Crystal; Space group; System; Functional; Remark; Result; observed
PdCu2O4; C2/c; neutral O vacancy, 28-atom cell; HSE03; -; "theoretical widest DOS gap near the Fermi level EF 0.214 eV; theoretical occupied-unoccupied gap 0.214 eV"; -
SnSiO4; P-421m; neutral O vacancy (3-fold site), 24-atom cell; HSE06@PBE; -; "theoretical widest DOS gap near the Fermi level EF 2.898 eV; theoretical occupied-unoccupied gap 2.898 eV"; -
monoclinic Ga3B4As7; Cm, no. 8; neutral Ga-on-B antisite (site 3 of 4), 42-atom cell; HSE06@PBE; -; theoretical widest DOS gap near the Fermi level EF 1.022 eV; -
trigonal ordered Mg0.5Hg0.5Se0.5Te0.5; P3m1, no. 156; neutral O interstitial, 36-atom cell; r2SCANh; -; "theoretical widest DOS gap near the Fermi level EF 0.773 eV; theoretical occupied-unoccupied gap 0.773 eV; largest local spin magnetic moment μ_spin 0.001 Bohr magnetons"; -
rhombohedral yttrium scandium aluminum nitride (YSc2Al2N5); R3m, no. 160; -; GGA-PBE; -; "theoretical widest DOS gap near the Fermi level EF 0.364 eV; theoretical occupied-unoccupied gap 0.364 eV"; -
MgBe4SSe4; Imm2; -; r²SCAN; -; "theoretical widest DOS gap near the Fermi level EF 2.984 eV; theoretical occupied-unoccupied gap 2.984 eV"; -
orthorhombic ordered Hf0.5Zr0.5O2; Pmmn, no. 59; Ta atom occupying a Zr lattice site, 1 in 8; GGA-PBEsol; doubtful: the moment doesn't fit the electron count, so bands are partly filled on this k-mesh; "theoretical widest DOS gap near the Fermi level EF 3.977 eV; theoretical occupied-unoccupied gap 0.000 eV"; -
trigonal gallium aluminum arsenide (Ga5AlAs6); P3m1, no. 156; Si atom occupying a Ga lattice site (site 3 of 5), 1 in 20; GGA-PBEsol; -; "theoretical widest DOS gap near the Fermi level EF 0.349 eV; theoretical occupied-unoccupied gap 0.000 eV"; -
monoclinic scandium indium gallium nitride (Sc3InGa2N6); Cm, no. 8; -; r²SCAN; -; "theoretical widest DOS gap near the Fermi level EF 1.839 eV; theoretical occupied-unoccupied gap 1.839 eV"; -
Hf2ZrSnO8; Pmmm; -; HSE03; -; "theoretical widest DOS gap near the Fermi level EF 3.849 eV; theoretical occupied-unoccupied gap 3.849 eV"; -
tetragonal ordered BaHf0.5Zr0.5O3; P4/mmm, no. 123; neutral missing O atom (next to 2 Hf), 30-atom cell; HSE06@PBE; -; "theoretical widest DOS gap near the Fermi level EF 3.558 eV; theoretical occupied-unoccupied gap 1.170 eV"; -
triclinic ordered Sb2Te2.5Se0.5; P1, no. 1; neutral missing Sb atom (site 3 of 4), 30-atom cell; PBE+D3(BJ); -; "theoretical widest DOS gap near the Fermi level EF 0.272 eV; theoretical occupied-unoccupied gap 0.000 eV"; -
trigonal beryllium zinc selenide (BeZnSe2); P3m1, no. 156; -; DFT-LDA; -; "theoretical widest DOS gap near the Fermi level EF 2.391 eV; theoretical occupied-unoccupied gap 2.391 eV"; -
rhombohedral ordered ZnS0.5Se0.5; R3m, no. 160; neutral S-on-Se antisite, 28-atom cell; PBE0@PBE; -; "theoretical widest DOS gap near the Fermi level EF 3.333 eV; theoretical occupied-unoccupied gap 3.333 eV"; -
delafossite CuAlO2; R-3m; -; PBEsol+D3(BJ); -; "theoretical widest DOS gap near the Fermi level EF 1.951 eV; theoretical occupied-unoccupied gap 1.951 eV"; -
rhombohedral ordered Ga0.5Al0.5P0.5As0.5; R3m, no. 160; -; HSE06@PBE; -; "theoretical widest DOS gap near the Fermi level EF 2.014 eV; theoretical occupied-unoccupied gap 2.014 eV"; -
cubic SrF2; Fm-3m; Y substituting for Sr, 1 in 8; r²SCAN; -; "theoretical widest DOS gap near the Fermi level EF 7.265 eV; theoretical occupied-unoccupied gap 0.000 eV"; -
monoclinic ZnPS3; C2/m, no. 12; Bi atom occupying a S lattice site (site 1 of 2), 1 in 18; HSEsol; -; "theoretical widest DOS gap near the Fermi level EF 1.098 eV; theoretical occupied-unoccupied gap 0.000 eV"; undoped ZnPS3 (C2/m): band gap = 3.5 eV
monoclinic tin silicide (SnSi11); Cm, no. 8; -; GFN1-xTB (tight binding); -; "theoretical widest DOS gap near the Fermi level EF 0.386 eV; theoretical occupied-unoccupied gap 0.386 eV"; -
hexagonal MoSSe; P-6m2, no. 187; -; vdW-DF-cx; -; "theoretical widest DOS gap near the Fermi level EF 0.585 eV; theoretical occupied-unoccupied gap 0.585 eV"; MoSSe (Janus 1H monolayer, P3m1): optical gap = 1.75 eV (monolayer, 77 K, photoluminescence)
rhombohedral ordered CdS0.5Se0.5; R3m, no. 160; Sb atom occupying a Se lattice site, 14.3% Sb; PBE+D3(BJ); doubtful: the moment doesn't fit the electron count, so bands are partly filled on this k-mesh; "theoretical widest DOS gap near the Fermi level EF 0.247 eV; theoretical occupied-unoccupied gap 0.000 eV"; -
tetragonal BPS4; I-4, no. 82; -; HSE06@PBE; -; "theoretical widest DOS gap near the Fermi level EF 3.505 eV; theoretical occupied-unoccupied gap 3.505 eV"; BPS4 (alloy, Ibam): band gap = 3.3 eV (UV-vis-NIR spectroscopy)
Ga4PAs3; R3m; -; HSE06@PBE; -; "theoretical widest DOS gap near the Fermi level EF 1.543 eV; theoretical occupied-unoccupied gap 1.543 eV"; Ga4PAs3 (alloy, F-43m): band gap = 1.72 eV (film, photoluminescence)
rhombohedral ZnSiN2; R3m, no. 160; -; GLLB-SC; -; "theoretical widest DOS gap near the Fermi level EF 1.870 eV; theoretical occupied-unoccupied gap 1.870 eV"; -